First-principles data

Task: estimate the DFT (PBE) result for As1 K1 Mg1 (P4/nmm) (+3% biaxial strain parallel to (100), zero out-of-plane strain) (remark: without LO-TO splitting).
Answer: ω_max(Γ) 279 1/cm

Q: What does GW (G₀W₀@PBE) give for Hf1 O4 Sn1 (P-4m2) (under an applied pressure of 20 GPa)?
A: The theoretical min. direct gap is 3.747 eV.

Task: estimate the DFT (PBE) result for TaNbAsP (Imm2) (-1.5% biaxial strain in the (010) plane).
Answer: DOS near EF (about ±0.2 eV) 0.156 states/eV per atom and Fermi-surface average of vF 3.678 10⁵ m/s

Q: What does r2SCAN meta-GGA give for SnSi3O8 (R3m)?
A: The theoretical min. direct gap is 3.875 eV.

In experiments on unstrained RbAgF3 (I4/mcm), the volume is 16.94 Å³/atom (diffraction).
Task: estimate the DFT (PBEsol) result for RbAgF3 (Pm-3m) (+1% uniaxial strain along [111]).
Answer: mean atomic volume 16.3 Å3/atom

Task: estimate the HSE06@PBE result for Al1 In1 O3 (R3c).
Answer: theoretical energy band gap 4.03 eV

Q: What does PBE+D3(BJ) give for ordered W0.25Mo0.75S2 (Pmm2)?
A: The hole effective mass mh* harmonically averaged over directions is 0.694 m₀.

Q: What does DFT (PBE) give for Al1 N6 Sc4 Y1 (C2) (remark: without LO-TO splitting)?
A: The ω_max(Γ) is 641 1/cm.

Q: What does PBE+D3(BJ) give for As2 Bi1 Br2 V1 (Pmm2)?
A: The formation energy per atom is -0.31 eV atom⁻¹.

Task: estimate the r2SCAN meta-GGA result for Li6 O8 Si1 W1 (P-42m).
Answer: conduction-band effective mass 2.46 m₀

Q: What does PET-OMat-S+D3(BJ) (machine-learned potential) give for 1T-SnSe2 (+2.25% axial strain along [11-20] at fixed cross-section)?
A: The min. optical phonon freq. at Γ (imag. as negative) is 117.1 1/cm.

Measurements on Ge (P43212) find a bulk modulus of 76 GPa (Ge-III, st12, pressure derivative fixed at 5, compression).
Task: estimate the GFN1-xTB (tight binding) result for Ge (P4_32_12).
Answer: bulk modulus B0 59 GPa

Q: What does DFT-LDA give for half-Heusler NiZnSb?
A: The DOS near EF (about ±0.2 eV) is 0.372 states/eV per atom and the Fermi-surface average of vF is 8.534 10⁵ m/s.

Q: What does DFT (PBEsol) give for NiCuSe2S2 (P2/m)?
A: The lattice parameter a is 4.792 Å, the cell length b is 3.642 Å, the c-axis length is 5.747 Å, the mass per unit volume is 5.700 g/cm3, the average nearest-neighbor distance is 2.288 Å and the lattice parameter β (conventional cell) is 90.69 deg.

Q: What does r2SCAN meta-GGA give for ordered In0.25Sc0.75N (P-6m2) (remark: without LO-TO splitting)?
A: The ω_max(Γ) is 606 1/cm.

Q: What does rev-vdW-DF2 give for CrN (P-6m2)?
A: The theoretical energy band gap is 0.00 eV.

Q: What does DFT (PBEsol) give for Ba3Au2 (R-3) (-2% biaxial strain in the (0001) plane)?
A: The lattice strain perpendicular to the (0001) planes is 2.246 %.

When Li3PO4 (phase not stated) is measured, the density is 2.46 g/cm³ (crystal or theoretical maximum density).
Q: What does DFT (PBEsol) give for Li3PO4 (I4/mmm)?
A: The mass per unit volume is 3.179 g/cm3, the average nearest-neighbor distance is 1.799 Å, the lattice parameter a is 3.812 Å, the c-axis length is 8.324 Å and the mean distance d_avg of the 6 nearest atoms from the P site is 1.797 Å.

Task: estimate the PET-OMat-S (machine-learned potential) result for Au2 Ge2 Se5 (P-3m1).
Answer: min. optical phonon freq. at Γ (imag. as negative) -70.57 1/cm

Q: What does r2SCAN meta-GGA give for Ta3 Te4 (P6_3/m)?
A: The mass per unit volume is 9.534 g/cm3, the average nearest-neighbor distance is 2.812 Å, the lattice parameter a is 10.80 Å, the c-axis length is 3.629 Å and the mean distance d_avg of the 8 nearest atoms from the Ta site is 2.880 Å.

Task: estimate the DFT (PBEsol) result for Ga6 N5 P1 (P31m) (under biaxial strain of +1% in the (0001) plane).
Answer: energy relative to the unstrained structure 2.784 meV atom⁻¹ and average in-plane stress (tensile positive) 3.455 GPa

Q: What does EAM (force field) give for Fe5 Ni4 Pt3 (Pm) (under biaxial strain of +1.2% in the (001) plane)?
A: The energy relative to the unstrained structure is 2.983 meV atom⁻¹ and the average in-plane stress (tensile positive) is 2.930 GPa.

Q: What does revPBE give for WC-type TaC?
A: The theoretical energy band gap is 0.00 eV.

Task: estimate the DFT (PBE) result for ordered SnSe0.75S0.25 (Pm-3m) (under biaxial strain of +3.6% in the (111) plane) (remark: doubtful).
Answer: energy relative to the unstrained structure 15.89 meV atom⁻¹